First-principles data

[DFT-LDA] CdPbS2 [R-3m, no. 166] (remark: without LO-TO splitting): highest-frequency Γ mode without LO–TO splitting = 260 cm^-1
[DFT (PBEsol)] SnMnLa2O6 [C2/m, no. 12], +2% uniaxial strain along [100], other dimensions held: maximum site-projected spin moment = 3.981 μB, strain energy = 3.156 meV/atom, uniaxial normal stress (compression negative) = 3.885 GPa
[PBE+D3(BJ)] Cd2SeTe [P3m1]: elastic stiffness coefficient c33 = 74.11 GPa, elastic stiffness coefficient c44 = 9.37 GPa, Poisson's ratio (Voigt–Reuss–Hill average) = 0.397, speed of sound (longitudinal, polycrystalline) = 3.255 km/s, speed of sound (shear waves, polycrystal) = 1.345 km/s, Debye temperature derived from elastic moduli = 143.9 K
[r2SCAN+D3(BJ)] RuO4 [C2/c, no. 15], -0.8% uniaxial strain along [001]: average electron effective mass = 2.33 m0
[DFT (PBEsol)] zinc blende SnSi, -1.5% biaxial strain in the (111) plane (remark: without LO-TO splitting): highest-frequency Γ mode without LO–TO splitting = 353 cm^-1
[DFT (PBEsol)] La3Sc [Imm2], -1.2% uniaxial strain along [010]: calculated VBM–CBM gap = 0.00 eV
[GW (G0W0@PBEsol)] InAlN2 [P3m1]: calculated E_g^dir = 1.918 eV; vs measured: Al0.5In0.5N (alloy, wurtzite, P63mc): optical gap 2.56 eV (film, sputtered on sapphire, degenerate n-type 10^20-10^21 cm-3, Burstein-Moss shifted)
[DFT-LDA] Cu5AuI6 [P3m1, no. 156]: harmonic average of the effective mass of holes over crystal directions = 0.400 m0
[PBE+D3(BJ)] TiHfSe2Te2 [P3m1, no. 156], -0.5% biaxial strain in the (0001) plane: strain energy = 0.554 meV/atom, direction-averaged in-plane stress σ_ip (positive for tension) = -0.561 GPa
[DFT (PBE)] GaFe2N3 [Imm2, no. 44], -1.2% biaxial strain in the (100) plane: a-axis length = 3.139 Å, lattice constant b = 9.331 Å, unit-cell parameter c = 4.176 Å, D_calc = 6.066 g cm⁻³, mean NN distance = 1.857 Å, min. N–1NN distance = 1.834 Å
[PET-OMAD-S (machine-learned potential)] Au5Sn [R32], -2.25% biaxial strain in the (0001) plane, other dimensions held: strain energy = 16.93 meV/atom, direction-averaged in-plane stress σ_ip (positive for tension) = -7.571 GPa
[r2SCAN meta-GGA] V2GeO4F2 [Pnma, no. 62], -2% biaxial strain in the (100) plane: distance from vanadium to the furthest atom in its first coordination sphere = 2.008 Å, lattice strain Δd/d_0 of the (100) planes = 1.326 %
[r2SCAN meta-GGA] Ni2LaP2 [I4/mmm, no. 139], on the lattice of LaNi2Ge2: average DOS within approximately ±0.2 eV of the Fermi level = 0.533 states/eV per atom
[DFT (PBE)] InGaAsSb [R3m], -4.5% biaxial strain in the (0001) plane, other dimensions held: calculated VBM–CBM gap = 0.00 eV
[DFT (PBEsol)] CrZr2N [P6_3/mmc, no. 194]: cell volume per atom = 15.1 A^3/atom
[rigid-ion Morse (force field)] MgO [P4_2/mnm, no. 136] (remark: without LO-TO splitting): highest-frequency Γ mode without LO–TO splitting = 679 cm^-1; vs measured: MgO (rocksalt, Fm-3m): highest zone-centre phonon 401 cm⁻¹ (powder, IR absorption)
[SevenNet-l3i5 (machine-learned potential)] Sb4PO4Cl [C2/m, no. 12]: cell volume per atom = 17.8 A^3/atom
[DFT (PBE)] SnPbCsI5 [Fmmm, no. 69], +0.5% uniaxial strain along [010]: distance from cesium to the furthest atom in its first coordination sphere = 4.245 Å, average Poisson strain = -0.106 %
[WC] PbCl2 [P42/mnm]: harmonic average of the effective mass of holes over crystal directions = 1.129 m0
[DFT (PBE)] Ga4NPSb2 [R3m]: average DOS within approximately ±0.2 eV of the Fermi level = 0.171 states/eV per atom
[PET-OMat-S (machine-learned potential)] tetragonal perovskite TiPbO3, -1.5% biaxial strain in the (001) plane (remark: doubtful: it relaxed to a cell whose proportions differ from the given one's by over 8%): strain energy = 3.333 meV/atom, direction-averaged in-plane stress σ_ip (positive for tension) = -2.554 GPa
[DFT (PBE)] GaAgNi8Zr2 [R3m, no. 160], -2% biaxial strain in the (0001) plane: a-axis length = 4.732 Å, unit-cell parameter c = 23.99 Å, D_calc = 8.882 g cm⁻³, mean NN distance = 2.503 Å, min. Zr–1NN distance = 2.774 Å, distance from zirconium to the furthest atom in its first coordination sphere = 2.967 Å
[PET-OMat-S (machine-learned potential)] Al3Ga5N8 [Cm, no. 8]: cell volume per atom = 11.3 A^3/atom
[DFT (PBE)] FePd2PtNi4 [P4mm], on the lattice of FeCo2PtNi4: average DOS within approximately ±0.2 eV of the Fermi level = 1.166 states/eV per atom, spin polarisation of the electronic states near the Fermi level = -50.35 %, maximum site-projected spin moment = 2.884 μB